Calculated properties

(100)-oriented SiO₂ surface [No. 141], slab thickness = 3.5 Å by DFT-r2SCAN => conduction band minimum below the vacuum level 2.55 eV [observed: SiO2 (amorphous): electron affinity = 0.9 eV (298 K)]
ordered Hf₀.₇₅Ti₀.₂₅O₂ [No. 121], neutral missing Hf atom (V_Hf) (8-fold site), cell size N_atoms = 24 by PBE+U => cell spin magnetic moment 4 μB, maximum spin magnetic moment on a single atom 0.375 μB
B20 RuGe by HSE03 (remark: doubtful: the step to a band edge, which was taken from another method's bands, may not hold here) => theoretical band gap E_g 0.39 eV [observed: band gap = 0.15 eV (B20 cubic, ceramic, electrical resistivity)]
SnPtS₂Se₂ [No. 10], two-dimensional crystal, layer count 3 by rev-vdW-DF2 => theoretical lowest direct band-gap energy E_dir 1.110 eV
CdCl2-type NiI2 [R-3m], sheet, 1 layer by rev-vdW-DF2 (remark: not the ground state) => E_vac − E_VBM 5.28 eV
rhombohedral Sb [R-3m], neutral H interstitial, 32-atom cell, from the pure elements by SevenNet-0 (machine-learned potential) => formation energy E_f 0.67 eV
(100)-oriented ScVB₂ surface [No. 31], slab thickness = 7.6 Å by DFT-PBEsol => average DOS within approximately ±0.2 eV of the Fermi level 0.453 states/eV per atom
(110)-oriented OsRuB₄ surface [No. 25], slab thickness = 7.3 Å by vdW-DF => theoretical band gap E_g 0.00 eV
ScInAlGaO₆ [No. 146] by DFT-PBEsol => crystal density 5.527 g/cm^3, average nearest-neighbor distance ⟨d_NN⟩ 1.953 Å, cell parameter a 5.127 Å, unit cell dimension c 13.95 Å, average distance d_avg from Ga to the 6 nearest atoms 2.014 Å, average distance d_avg from Al to the 6 nearest atoms 1.934 Å
(112̄0)-oriented Sr₂PH surface [No. 156], slab thickness = 8.8 Å by r2SCAN+D3(BJ) (remark: doubtful: it includes the strain energy of another functional's geometry) => surface energy σ 0.70 J/m²
InGaAlP₃ [No. 8] by DFT-PBEsol (remark: doubtful) => electron band mass 0.35 m0
ordered HgSe₀.₅Te₀.₅ [No. 156] by DFT-PBEsol => volume 31.7 Å3/atom
SnSiO4 [C2221], neutral O vacancy (site 2 of 2), 24-atom cell, from the pure elements by DFT-r2SCAN => formation energy E_f 3.69 eV
SrHfZn₄Sb₄ [No. 10] by DFT-PBEsol => volume 23.1 Å3/atom
In₄Al₂As₅N [No. 8] by PET-MAD-S 1.6 (machine-learned potential) => polycrystalline shear wave velocity 2.414 km s⁻¹, Debye temperature Θ_D from the average sound velocity 278.9 K
ordered Hf₀.₅Ti₀.₂₅Zr₀.₂₅O₂ [No. 111] by MS2 (remark: doubtful: the cell and its end members may not have kept one structure) => energy of mixing ΔE_mix (reference states: Hf₃ZrO₈ and Ti₃ZrO₈, both in space group P4̄2m) -23.97 meV per atom